Computed values

When monoclinic ordered In₀.₇₅Al₀.₂₅N in #8 (-1.5% biaxial strain in the (001) plane) is calculated with PET-OMAD-S (machine-learned potential), the volume is 13.9 Å³/atom.
We ran DFT-PBEsol on rhombohedral scandium indium aluminum oxide ScInAl₂O₆ in #146 and found that its mean electron mass is 0.42 m_e.
We ran DFT (LDA) on AuCu I (+1% biaxial strain in the (001) plane, other dimensions held) (remark: without LO-TO splitting) and found that its top optical phonon is 200 cm-1.
We ran DFT-PBE on cubic Zn-Ag compound ZnAg₃ in #221 and found that its bulk modulus is 90 GPa.
We ran AM05 on tetragonal vanadium tantalum oxide VTaO₄ in #115 and found that its net moment is 0.33 μB/atom.
When orthorhombic indium gallium arsenide InGa₂As₃ in #44 (+0.5% biaxial strain in the (010) plane) is calculated with GFN1-xTB (tight binding), the lowest optical phonon at the zone centre (negative if imaginary) is 38.73 cm⁻¹.
We ran DFT (LDA) on orthorhombic Ge₂O₆Sn in #21 and found that its volume is 17.8 Å³/atom.
We ran DFT-PBEsol on tetragonal ordered Cd₀.₅Zn₀.₅Te in #115 (-1.5% uniaxial strain along [100]) and found that its volume is 30.8 Å³/atom.
We ran DFT-r2SCAN on TlI in Fm-3m (remark: without LO-TO splitting) and found that its top optical phonon is 49 cm-1. As measured, TlI (CsCl type, Pm-3m) has a zone-centre TO phonon of 53 cm⁻¹ (infrared absorption).
When trigonal gallium aluminum arsenide Ga₂AlAs₃ in #156 (+1.6% biaxial strain in the (0001) plane) is calculated with DFT-PBEsol, the lowest optical phonon at the zone centre (negative if imaginary) is 54.48 cm⁻¹.
We ran DFT-PBEsol on cubic Zr-Li compound ZrLi in #221 (on the lattice of ZrRu) and found that its bulk modulus is 77 GPa.
We ran GFN1-xTB (tight binding) on rhombohedral ordered Si₀.₅Ge₀.₅ in #166 (+1% uniaxial strain along [0001]) (remark: doubtful: the gap is so narrow that the bands may be crossed or inverted) and found that its calculated smallest direct gap is 0.843 eV.
We ran DFT-PBEsol on rhombohedral C₅Si₄Ta in #160 (remark: doubtful) and found that its lattice constant c is 39.36 Å.
When trigonal Cu₆S₅Te in #156 is calculated with revPBE, the energy of formation is -0.04 eV/atom.
We ran DFT-PBEsol on monoclinic ordered Sn₀.₅GeSi₁.₅N₄ in #12 (+3.6% uniaxial strain along [100]) and found that its energy relative to the unstrained cell is 16.65 meV/atom and its uniaxial stress, positive in tension is 14.98 GPa.
We ran HSE06@PBE on a sheet of ZrSnS4 (-1% biaxial strain in its plane) and found that its ionization energy is 7.13 eV.
We ran rSCAN on hexagonal vanadium niobium nitride V₂NbN₃ in #174 (+0.75% biaxial strain in the (0001) plane) and found that its volume is 10.2 Å³/atom.
We ran r²SCAN+D4 on trigonal indium gallium arsenide In₂GaAs₃ in #156 (+3% biaxial strain in the (0001) plane) and found that its volume is 27.4 Å³/atom.
We ran DFT-PBEsol on monoclinic ordered Zr₀.₂₅Ti₀.₇₅O₂ in #8 (+3% uniaxial strain along [100], other dimensions held) and found that its mean distance to the nearest neighbour is 1.936 Å, its shortest distance from O to its first shell of neighbours is 1.889 Å and its longest distance from O to its first shell of neighbours is 2.192 Å.
We ran DFT-PBEsol on In4AlP5 in R3m and found that its volume is 24.7 Å³/atom.
We ran PET-OMat-S (machine-learned potential) on monoclinic Fe-Ni compound Fe₅Ni in #12 (+2.4% uniaxial strain along [010]) and found that its volume is 11.6 Å³/atom.
We ran DFT-PBEsol on trigonal GeO₈Si₂Ti in #156 (at 20 GPa) and found that its mean electron mass is 0.95 m_e.
We ran DFT-PBEsol on monoclinic C₆PbSi₅ in #8 and found that its volume is 11.5 Å³/atom.
When tetragonal ordered K₀.₂₅Cs₀.₇₅Br₀.₂₅I₀.₂₅Cl₀.₅ in #123 (+4.5% shear strain between [001] and [100]) is calculated with DFT-PBE, the calculated smallest direct gap is 4.198 eV.
When orthorhombic rubidium manganese telluride Rb₂MnTe₂ in #72 (-0.75% biaxial strain in the (001) plane) is calculated with DFT-PBEsol, the volume is 37.9 Å³/atom. Experiment gives unstrained Rb2MnTe2 (Ibam) a volume of 39.08 Å³/atom (diffraction).
We ran DFT-PBE on KLi6BiO6 in R-3m (+1% uniaxial strain along [1-100]) and found that its lattice constant a is 8.573 Å, its lattice constant c is 7.368 Å, its density is 4.127 g/cm³, its mean distance to the nearest neighbour is 2.060 Å, its shortest distance from O to its first shell of neighbours is 1.965 Å and its longest distance from O to its first shell of neighbours is 2.168 Å. Measurements on unstrained KLi6BiO6 (R-3m) find a = 8.416, c = 7.294 Å (293 K, diffraction).
When orthorhombic Se₂Si in #72 (-0.75% biaxial strain in the (100) plane) is calculated with PBE+D3(BJ), the longest distance from Si to its first shell of neighbours is 2.294 Å and the strain normal to the (100) plane is 0.354 %.
We ran DFT-r2SCAN on Cd2Zn3S3Se2 in R3m and found that its lattice constant a is 4.018 Å, its lattice constant c is 49.61 Å, its density is 4.848 g/cm³ and its mean distance to the nearest neighbour is 2.390 Å.
When cubic cesium platinum gold hydride Cs₂PtAuH₆ in #225 is calculated with SevenNet-l3i5 (machine-learned potential), the bulk modulus is 15 GPa.
When orthorhombic hafnium vanadium nitride Hf₃V₅N₈ in #25 is calculated with PET-OMat-S (machine-learned potential), the lowest optical phonon at the zone centre (negative if imaginary) is 89.69 cm⁻¹.
When chalcopyrite As₂GeZn (-1% uniaxial strain along [001]) is calculated with DFT-PBE, the lattice constant a is 5.774 Å, the lattice constant c is 11.25 Å, the density is 5.097 g/cm³, the mean distance to the nearest neighbour is 2.478 Å, the shortest distance from As to its first shell of neighbours is 2.477 Å and the longest distance from As to its first shell of neighbours is 2.481 Å. In experiments on unstrained As2GeZn (chalcopyrite, I-42d), a = 5.67 Å (X-ray diffraction) and the density is 5.32 g/cm³.
We ran MACE-MPA-0 (machine-learned potential) on hexagonal CGeMoS in #187 and found that its energy of formation is 0.30 eV/atom.